DFT results

Cu2SiTe3 in Imm2, (100) surface, 4.2 Å film by HSE06 -> conduction band minimum below the vacuum level 3.71 eV
TaNb3AsP3 in Cm by GGA-PBEsol -> density of electronic states g(E) within roughly 0.4 eV on either side of the Fermi level 0.238 states/eV per atom
Mg2HgZnSe3S in Cm by GGA-PBEsol -> hole eff. mass (directional harmonic avg.) 0.307 m0, polycrystalline shear modulus in the Voigt-Reuss-Hill approximation 17.97 GPa, Young's modulus (Voigt–Reuss–Hill average) 48.59 GPa, highest Gamma-point phonon wavenumber of the calculated cell 332.9 cm⁻¹, E_mix (ref. Mg2HgZnSe4 and Mg2HgZnS4, both I-42m) 2.981 meV per atom, isotropic Poisson ratio (VRH) 0.352
Hf3S2SeTe3, Vac_S^0 in a sheet, cell size N_atoms = 36 by HSE12 (remark: doubtful: the k-mesh, or the interpolation on it, may be too coarse) -> computed largest gap near EF 0.741 eV, net spin magnetization integrated over the cell 0.000 μB, maximum local spin moment 0.000 μB
W3Se2Te4 in P-6m2, Sb_Se, 1 of 8 replaced by rVV10 -> substitution energy E_sub 1.68 eV
AlB2-type CrB2 in P6/mmm by GGA-PBEsol -> density of electronic states g(E) within roughly 0.4 eV on either side of the Fermi level 0.749 states/eV per atom, spin polarization ratio near the Fermi energy 43.53 %, maximum local spin moment 0.576 μB; vs experiment: ordered moment 0.5 μB (hexagonal C32 (AlB2-type), single crystal, for Cr, neutron scattering)
CaZrNi2Sb2(11-20) surface in R3m, 6.5 Å thin film by r²SCAN -> conduction band minimum below the vacuum level 3.75 eV
Hf2MoO6 in C2/m by MS0 -> computed bandgap 0.00 eV
SrCa2YSe4 in P2/m by r²SCAN+rVV10 -> density of electronic states g(E) within roughly 0.4 eV on either side of the Fermi level 0.265 states/eV per atom
Pd2NiTe6 in P-31m by PET-OMat-S (machine-learned potential) -> lowest zone-centre optic mode frequency (negative when imaginary) 66.62 cm⁻¹
ZnCN2 in R-3m by GGA-PBEsol -> electron band mass 0.69 m0
Ti4CP2N(11-20) surface in P-3m1, 4.7 Å thin film by HSE06 -> electron work function 4.05 eV